First-principles data

formula & symmetry & case & experiment & method & remark & result \\
\hline
V & Im-3m & +1.5% uniaxial strain along [111] & - & AM05 & - & c-axis resistivity–mean free path product 3.276 10⁻¹⁶ Ω m²; strain energy 0.842 meV atom⁻¹; uniaxial stress (tension positive) 1.536 GPa \\
osmium disilicide & Fm-3m, no. 225 & same cell size and shape as FeSi$_2$ & - & HSE06 & - & lowest zone-center optical phonon frequency (negative if imaginary) 391.1 1/cm \\
L12 VPd$_3$ & - & +2.4% equibiaxial strain in (111) & unstrained VPd3 (I4/mmm): volume = 14.34 Å³/atom (diffraction) & r2SCAN & not the ground state & V/N 15 Å^3/atom \\
Ni$_5$ZnAl$_2$ & Cmmm, no. 65 & - & - & PBEsol & - & E$_{form}$ -0.5 eV/atom \\
MnVF$_6$ & R-3, no. 148 & - & - & PBEsol+SOC & - & D(E) averaged from about 0.2 eV below to about 0.2 eV above E$_F$ 0.829 states/eV per atom; largest atomic spin magnetic moment 4.307 μB; largest absolute orbital contribution to an atom's magnetic moment 0.072 μB \\
TaNb$_3$Ni$_2$ & Amm2, no. 38 & -2.4% equibiaxial strain in (100) & - & r²SCAN+SOC & - & D(E) averaged from about 0.2 eV below to about 0.2 eV above E$_F$ 0.815 states/eV per atom; strain energy 7.981 meV atom⁻¹; mean in-plane normal stress in the tension-positive convention -2.936 GPa \\
Ti2TaMo3 & Cmmm & +2% uniaxial strain along [100] & - & r²SCAN+SOC & - & D(E) averaged from about 0.2 eV below to about 0.2 eV above E$_F$ 1.397 states/eV per atom; strain energy 1.066 meV atom⁻¹; uniaxial stress (tension positive) 1.309 GPa \\
BaBiAs & P21/m & on the lattice of BaSbAs & - & r2SCAN & - & average nearest-neighbor distance 2.995 Å; mean Bi-site bond distance (CN = 2) 3.042 Å \\
selenium dioxide & P2$_1$2$_1$2$_1$, no. 19 & - & - & PBEsol & - & static ε$_r$ 14 \\
Na2CsNbO4 & I-42m & - & - & r²SCAN+D3(BJ) & - & V/N 18 Å^3/atom \\
HgZnSe$_2$ & I-42d, no. 122 & at p = 4.5 GPa & - & HSE06 & - & calculated energy band gap 1.1 eV \\
Hf2AlSi2 & Immm & - & - & r2SCAN & - & V/N 17 Å^3/atom \\
chalcopyrite cadmium silicon phosphide & - & -1% equibiaxial strain in (100) & unstrained CdSiP2 (I-42d): refractive index = 3.379 (at 632.8 nm, along c, 300 K) & PBEsol & doubtful & average high-frequency dielectric constant 11.05; long-wavelength refractive index n$_∞$ averaged over polarisation directions 3.325 \\
RbPS$_3$ & Immm, no. 71 & - & - & HSEsol & - & calculated energy band gap 2.6 eV \\
Sc$_2$InAuO$_6$ & P-1, no. 2 & - & - & r2SCAN & - & E$_{form}$ -2.4 eV/atom \\
Mn$_2$Al$_3$ & I4/mmm, no. 139 & - & - & PET-OMat-S (machine-learned potential) & - & V/N 13 Å^3/atom \\